Sc3Cu4 (I4/mmm), (001) in-plane biaxial strain of -1.6%
functional: HISS
magnetic moment: 0.14 μB/atom

AuCoS2 (P2/c)
functional: optB88-vdW
incompressibility: 109 GPa

Ga6AlN2As5 (Cm)
functional: GFN1-xTB (tight binding)
volume: 20.0 A^3/atom

La3Cu2Zn4 (C2/m)
functional: GGA-PBEsol
remark: without LO-TO splitting
highest Γ-point phonon frequency: 179 cm⁻¹

CdGeP2 chalcopyrite, (110) in-plane biaxial strain of +0.8%
functional: GGA-PBEsol
calculated band gap: 0.74 eV
measured: unstrained CdGeP2 (chalcopyrite, I-42d): band gap 1.72 eV

Mo15Co (Pm-3m), -0.75% uniaxial strain along [111]
functional: SevenNet-0 (machine-learned potential)
E_strain: 0.063 meV per atom
uniaxial normal stress (compression negative): -0.183 GPa

NiCuCl6 (R-3)
functional: GGA-PBEsol
DOS within ~0.2 eV of E_F: 1.037 states/eV per atom

LaCeCu2Sn2 (P-6m2)
functional: GGA-PBEsol
remark: doubtful
DOS within ~0.4 eV of E_F: 2.006 states/eV per atom

triclinic BiNbO4, (010) in-plane biaxial strain of -0.5%
functional: r²SCAN
unit-cell edge length a: 5.520 Å
lattice parameter b: 7.674 Å
c lattice constant: 7.901 Å
calculated density: 7.432 g/cm^3
average nearest-neighbor distance: 1.981 Å
shortest bond length from O to its first coordination sphere: 1.850 Å
measured: BiNbO4 (P-1): a = 7.61, b = 5.536, c = 7.919 Å (powder X-ray diffraction, on the paper's own axes); unstrained BiNbO4 (phase not stated): density 7.297 g/cm³ (from XRD lattice parameters)

InGa2Al3N6 (P3m1)
functional: GGA-PBEsol
unit-cell edge length a: 3.198 Å
c lattice constant: 15.65 Å
calculated density: 5.021 g/cm^3
average nearest-neighbor distance: 1.925 Å
shortest bond length from In to its first coordination sphere: 2.065 Å
longest center-to-vertex distance in the In coordination polyhedron: 2.174 Å

Cu2HgGeSe2Te2 (Amm2), +2.4% uniaxial strain along [100]
functional: GAM
volume: 29.0 A^3/atom

Ag2TeBr6 (R-3), ordered R-3 structure with 33% unlike-atom pairs
functional: rev-vdW-DF2
DOS within ~0.4 eV of E_F: 0.773 states/eV per atom
relative energy taking the R-3 atomic ordering with 67% unlike-species pairs as zero: 168.2 meV per atom

Mg4Co8Al3Si (Pm-3m)
functional: GGA-PBEsol
incompressibility: 156 GPa

FePTe (P21/c)
functional: PET-OMat-S (machine-learned potential)
formation enthalpy: -0.38 eV atom⁻¹

hexagonal LiO (P63/mmc), (10-10) in-plane biaxial strain of -4.5%
functional: HSE
remark: doubtful
orientationally averaged effective hole mass (harmonic average): 1.750 m0

Hf3Si3N8 (R3)
functional: PET-OMat-S (machine-learned potential)
formation enthalpy: -1.21 eV atom⁻¹